DFT results

cadmium chromium sulfide thiospinel by r²SCAN+rVV10 -> ρ_calc 4.26 g/cm3, decomposition energy (negative if stable) -37 meV/atom, atomization energy per atom 4.04 eV/atom; vs experimental value: density 4.259 g/cm³ (spinel, theoretical density of fully dense material)
AsGa4P4Tl (I-4, tetragonal) by r²SCAN+rVV10 -> ρ_calc 5.20 g/cm3, decomposition energy (negative if stable) 60 meV/atom, atomization energy per atom 3.53 eV/atom
Br2Cs2I2Mg (I4/mmm, tetragonal) by r²SCAN+rVV10 -> formation energy -1.8 eV/atom
GeMn3 (I4mm, tetragonal) by r2SCAN -> incompressibility 85 GPa; vs experimental value: GeMn3 (hexagonal kagome, antiferromagnetic, P63/mmc): bulk modulus 65.9 GPa (single crystal, 300 K, resonant ultrasound spectroscopy)
CuF6Mn2 (P2/c, monoclinic) by r²SCAN+U -> net magnetic moment μ 1.0 μB per atom
Cr6SiZn (Pm-3, cubic) by r2SCAN -> rigidity modulus 95 GPa, Young's modulus 93 GPa
MnCl2 (Pnnm) by a study of an altermagnet's splitting in HSE06 (with r²SCAN+U's k-mesh correction) -> average altermagnetic spin splitting (HSE06) 0.105 eV
AlCl7Pb2 (P31m, trigonal) by r²SCAN+rVV10 -> net magnetic moment μ 0.0 μB per atom
AuPdPt (P4/nmm, tetragonal) by r2SCAN -> formation energy -0.1 eV/atom
Ag2Cl4Fe (I-42m, tetragonal) by r²SCAN+U -> formation energy -0.8 eV/atom
Rb2NaVO4 (I-4) by r2SCAN -> ρ_calc 3.55 g/cm3, decomposition energy (negative if stable) 46 meV/atom, atomization energy per atom 4.66 eV/atom
Li2BeO2 (P3221) by r2SCAN -> formation energy -2.3 eV/atom
Li2SrSiO4 (lithium strontium orthosilicate) (I-42m, tetragonal) by r2SCAN -> ρ_calc 3.62 g/cm3, decomposition energy (negative if stable) 10 meV/atom, atomization energy per atom 5.51 eV/atom
NaLaCoWO6 (P21) by r²SCAN+U -> ρ_calc 6.86 g/cm3, decomposition energy (negative if stable) -10 meV/atom
Mn2SeS (I-42d) by HSE06 -> computed smallest direct band-gap energy E_g,dir 3.23 eV
La2Se4Sr (I-42d, tetragonal) by r²SCAN+rVV10 -> rigidity modulus 34 GPa, Young's modulus 87 GPa